Computed values

## β-Ge3N4, ε_[1-100] = +2.25%, uniaxial
PBE results
mean atomic volume: 13.1 Å³/atom

## trigonal ordered In0.25Ga0.5Al0.25Se (#156), under biaxial strain of -2% in the (0001) plane
PBE+D3(BJ) results
mean atomic volume: 24.9 Å³/atom

## trigonal ScB3N4 (#156)
PBEsol results
mean atomic volume: 7.6 Å³/atom

## Sb2TiAlO6 (Pmm2), at 5 GPa
PBE results
remark: doubtful: it relaxed to a cell whose proportions differ from the given one's by over 8%
mean atomic volume: 11.8 Å³/atom

## monoclinic HfSi2N4 (#11)
PBEsol results
mean atomic volume: 12.2 Å³/atom

## TaNb4C5 (C2/m), +3% uniaxial strain along [010]
PET-OMAD-S (machine-learned potential) results
mean atomic volume: 11.1 Å³/atom

## monoclinic ordered Ga0.5Al0.5Sb (#8), Cm atomic arrangement with 39% mixed pairs
PET-MAD-S 1.6 (machine-learned potential) results
mean atomic volume: 29.2 Å³/atom

## tetragonal HfTiCN (#123), under biaxial strain of +1% in the (001) plane
PET-MAD-S 1.6 (machine-learned potential) results
mean atomic volume: 11.2 Å³/atom

## YSc4GaN6 (C2)
r2SCAN results
mean atomic volume: 11.7 Å³/atom

## cubic AuYNa2Cl6 (#225)
SevenNet-0 (machine-learned potential) results
mean atomic volume: 30.4 Å³/atom

## cubic Li2Mg (#227)
PBE results
mean atomic volume: 19.8 Å³/atom

## BaHgF4 (R-3m)
PET-OMat-S (machine-learned potential) results
mean atomic volume: 17.8 Å³/atom

## cubic RuSi2 (#225)
PBE results
mean atomic volume: 15.3 Å³/atom

## monoclinic ordered InTe0.5Se0.25S0.25 (#8)
PBE results
mean atomic volume: 31.1 Å³/atom

## marcasite-type RuTe2 (Pnnm), +3.6% uniaxial strain along [100]
TPSS results
mean atomic volume: 23.5 Å³/atom
measured: unstrained RuTe2 (Pnnm): volume = 22.66 Å³/atom (diffraction)

## cubic Al3Co (#221), ε_[111] = -2.4%, uniaxial
SevenNet-l3i5 (machine-learned potential) results
mean atomic volume: 13.5 Å³/atom